DFT results

PBEsol gives rhombohedral HgGaAlO4 (space group R3m) (sheared by +1.5% between the [11-20] and [0001] axes) (remark: doubtful: the cells may differ in a second way, such as a distortion that only some of them made, so their differences needn't come from the stated change) a hole effective mass m_h* harmonically averaged over directions of 6.628 m0, a strain energy per atom of -0.239 meV atom⁻¹ and a shear stress of -0.095 GPa.

MACE-MPA-0 (machine-learned potential) gives TaNO (space group C2/m) (-1.6% uniaxial strain along [001]) a mean atomic volume of 13.8 A^3/atom. As measured, unstrained TaNO (C2/m) has a volume of 13.51 Å³/atom (diffraction).

PBEsol gives beta-HfMo2O8 (space group C2/c) (-2% biaxial strain in the (001) plane) a strain energy per atom of 7.549 meV atom⁻¹ and an average in-plane normal stress (+ tensile, − compressive) of -4.617 GPa.

PBE predicts that trigonal CoAg2Al3 (space group P3m1) has a near-Fermi-level density of states (DOS, window half-width ≈ 0.2 eV) of 0.531 states/eV per atom, a spin polarization ratio near the Fermi energy of -17.35 % and a maximum atom-resolved spin moment of 0.540 μB.

r2SCAN predicts that rhombohedral PbZn4SeTe4 (space group R3m) has a mean atomic volume of 30.2 A^3/atom.

PET-MAD-S 1.6+D3(BJ) (machine-learned potential) predicts that phenacite-type Ge3N4 has a mean atomic volume of 12.2 A^3/atom.

PET-OMat-S (machine-learned potential) gives rhombohedral RuFe3Sn4 (space group R3) a bulk modulus B of 81 GPa.

PBE gives rhombohedral ordered InGa0.5Al0.5O3 (space group R3) (under uniaxial strain of +2% in the [0001] direction) a CBM effective mass of 0.21 m0.

BLYP gives HfNb2CN2 (space group P3m1) (+3% biaxial strain in the (0001) plane, other dimensions held) a near-Fermi-level density of states (DOS, window half-width ≈ 0.2 eV) of 0.504 states/eV per atom, a strain energy per atom of 35.26 meV atom⁻¹ and an average in-plane normal stress (+ tensile, − compressive) of 15.01 GPa.

Stillinger-Weber (force field) gives 4H-ZnS (space group P63mc) a mean atomic volume of 19.7 A^3/atom. Experimentally, it has a volume of 19.81 Å³/atom (4-layer polytype, diffraction).

MACE-MPA-0 (machine-learned potential) gives orthorhombic ZrSn2SiO8 (space group Cmm2) a bulk modulus B of 195 GPa.

PET-OMat-S (machine-learned potential) predicts that hexagonal diamond Si has a bulk modulus B of 92 GPa. In the lab, Si (diamond, Fd-3m) shows a bulk modulus of 99 GPa.

PET-OMat-S (machine-learned potential) predicts that rhombohedral Li2ScTiRh4 (space group R-3m) has a lowest zone-center optical phonon frequency (negative if imaginary) of 99.38 cm-1.

RPBE+D3 predicts that ilmenite-type ZnGeO3 (biaxial ε_∥ = -0.5%, (10-10) plane) has a calculated minimum direct energy gap of 2.357 eV.

AM05 gives RuIr3O8 (space group R-3) (-1.6% biaxial strain in the (0001) plane) a strain energy per atom of 10.21 meV atom⁻¹ and an average in-plane normal stress (+ tensile, − compressive) of -10.64 GPa.

PBEsol gives Li2RhAl (space group F-43m) a lowest zone-center optical phonon frequency (negative if imaginary) of 235.2 cm-1.

PBE gives monoclinic Al3PAsSb (space group Cm) an Al-site bond length averaged over the 4 nearest neighbours of 2.521 angstrom.

PBEsol gives orthorhombic ordered Sn0.2Si0.8C (space group Imm2) (biaxial ε_∥ = -1%, (001) plane) (remark: doubtful) a static dielectric constant of 11.2.

PBE+D3(BJ) predicts that trigonal TiSn3Se8 (space group P-3m1) (under uniaxial strain of -1% in the [1-100] direction) has a strain energy per atom of 0.743 meV atom⁻¹ and a σ (uniaxial, tension positive) of -0.963 GPa.

PET-MAD-S 1.6 (machine-learned potential) predicts that orthorhombic ordered In0.5Sc0.5N (space group Pna2_1) has a Debye characteristic temperature from elastic data of 411.3 K.

PBEsol predicts that orthorhombic In2AuSb3 (space group Imm2) has a mean atomic volume of 32.4 A^3/atom.

PBEsol gives rhombohedral GaBAs2 (space group R3m) (biaxial ε_∥ = -1%, (10-10) plane) a strain energy per atom of 2.655 meV atom⁻¹ and an average in-plane normal stress (+ tensile, − compressive) of -2.253 GPa.

PBEsol predicts that Zr2TiSiO8 (space group Cmm2) (remark: doubtful) has a CBM effective mass of 1.59 m0.

PBEsol gives orthorhombic CdSSe4 (space group Pmn2_1) a lowest zone-center optical phonon frequency (negative if imaginary) of -39.51 cm-1.